DFT results

1. KPb$_{2}$Cl$_{5}$ (P2$_{1}$/c, monoclinic): HSE06+D3 (remark: it relaxed far from the starting structure; without LO-TO splitting) top zone-centre optical mode 224 cm^-1
2. CsSc(SeO$_{3}$)$_{2}$ (Pnma, orthorhombic): PBE+D3 cell volume per atom 17.4 Å³/atom [experiment: volume = 17.12 Å³/atom (298 K, diffraction)]
3. Bi$_{2}$O$_{2}$Se (I4/mmm, tetragonal): DFT-PBE calculated bandgap energy 0.40 eV
4. MnPS$_{3}$ (C2/m, monoclinic): SCAN cell parameter a 6.045 Å, cell parameter along the b axis 10.476 Å, cell parameter along the c axis 6.950 Å, lattice angle β 106.61 degrees [experiment: a = 6.078, b = 10.533, c = 6.789 Å (monoclinic layered, single crystal, single-crystal XRD, on the paper's own axes)]